Computed values

* Ac2AlInTe4 (Pm): r2SCAN+SOC CBM effective mass 0.39 m_0
* InGa3N3Sb (P3m1): PET-MAD-S 1.6 (machine-learned potential) minimum optical phonon frequency ω_min at the Γ point (imaginary modes negative) 36.69 cm⁻¹
* platinum ditelluride (P-3m1): SCAN+rVV10 density of states N(E) averaged over approximately E_F ± 0.2 eV 0.384 states/eV per atom, average Fermi velocity 5.850 10⁵ m/s
* Cs3NaAu4 (Pm-3m): DFT-PBEsol ΔH_f 0.00 eV atom⁻¹
* Ti2GaGe3 (Amm2), +0.8% biaxial strain in the (001) plane: DFT-r2SCAN minimum optical phonon frequency ω_min at the Γ point (imaginary modes negative) 100.8 cm⁻¹
* lithium oxide (Pnma): DFT-HSE06 calculated min. direct gap 7.523 eV
* MnCo (Pm-3m), +3.6% biaxial strain in the (110) plane, other dimensions held: DFT-HSE06 calculated band gap 0.00 eV
* C15b MgCu4Sn, +2% biaxial strain in the (001) plane, other dimensions held: PET-OMAD-S (machine-learned potential) (remark: without LO-TO splitting) ω_max(Γ) 280 cm⁻¹
* Ba3PdO4 (I4/mmm): DFT-HSE06 minimum optical phonon frequency ω_min at the Γ point (imaginary modes negative) -33.64 cm⁻¹
* Sr2PdO4 (Cmmm): DFT (LDA) calculated min. direct gap 0.851 eV
* CdSnAsSb (R3m): DFT-PBEsol stiffness matrix element C33 73.35 GPa, stiffness matrix element C44 12.25 GPa, ν_H 0.332, polycrystalline longitudinal sound velocity 3.444 km s⁻¹, transverse wave speed c_T in a polycrystalline solid 1.729 km s⁻¹, Debye characteristic temperature from elastic data 183.9 K
* BaGa3Al4 (P4/mmm): DFT (LDA) ΔH_f -0.24 eV atom⁻¹
* MoAu5 (Cmmm): DFT-HSE06 (remark: not the ground state) minimum optical phonon frequency ω_min at the Γ point (imaginary modes negative) 66.68 cm⁻¹
* W3MoC4 (Amm2): DFT-PBEsol Debye characteristic temperature from elastic data 682.9 K
* calcium trisulfide (Aea2): DFT-PBEsol (remark: doubtful) relative permittivity ε_r (electronic contribution, averaged over directions) 6.906, long-wavelength index of refraction (isotropic average) 2.628
* red lead (Pbam), +4.5% uniaxial strain along [010]: DFT-PBEsol static dielectric constant ε_0 29.2 [measured: unstrained Pb3O4 (P42/mbc): static permittivity 17.8]
* In4P3As (P3m1), +1.6% uniaxial strain along [0001]: DFT-HSE06 strain averaged over the two transverse directions -0.334 %
* CaMgInZn3 (I4/mmm): DFT (LDA) (remark: doubtful) density of states N(E) averaged over approximately E_F ± 0.4 eV 0.318 states/eV per atom
* Hg3Sb2BrCl (P1): DFT (LDA) calculated band gap 0.00 eV
* Sr2NiCuP2 (P-6m2): DFT-r2SCAN density of states N(E) averaged over approximately E_F ± 0.2 eV 0.361 states/eV per atom, ħω_p (directional average) 3.391 eV, ab-plane unscreened plasma frequency 4.152 eV, product of resistivity and electron mean free path, averaged over directions 26.82 10⁻¹⁶ Ω m², bulk resistivity × MFP, basal plane 17.93 10⁻¹⁶ Ω m²
* SrCoSi (P4/nmm): HSE12s density of states N(E) averaged over approximately E_F ± 0.2 eV 0.399 states/eV per atom
* CuAu3Sb8 (C2/m): DFT-PBEsol ΔH_f -0.04 eV atom⁻¹
* aluminum diboride (P6/mmm), -1.2% uniaxial strain along [11-20]: DFT-r2SCAN (remark: without LO-TO splitting) ω_max(Γ) 1035 cm⁻¹ [measured: unstrained AlB2 (hexagonal AlB2-type, P6/mmm): highest zone-centre phonon 980 cm⁻¹ (Raman scattering)]
* Ag3Bi (Pmmn): DFT-r2SCAN density of states N(E) averaged over approximately E_F ± 0.2 eV 0.319 states/eV per atom
* CsZnAs (P63/mmc): mBEEF CBM effective mass 0.06 m_0
* NbMo2CrO6 (R3), on the lattice of VMo2CrO6: PBEsol+DMFT calculated band gap 0.00 eV
* SnCdSeTe (P4mm): DFT-PBEsol (remark: without LO-TO splitting) ω_max(Γ) 128 cm⁻¹
* NaO3At (R3c): DFT (LDA) calculated band gap 0.76 eV
* BaLi2AlS4 (I222): PET-OMAD-S (machine-learned potential) ΔH_f -1.32 eV atom⁻¹
* Si5C (Imm2): DFT-PBEsol volume 16.2 A^3/atom
* Sr3Sc2Ag2O5Se2 (I4/mmm): DFT-r2SCAN (remark: without LO-TO splitting) ω_max(Γ) 755 cm⁻¹
* Mg2BeO3 (Cc): MACE-MPA-0 (machine-learned potential) (remark: without LO-TO splitting) ω_max(Γ) 681 cm⁻¹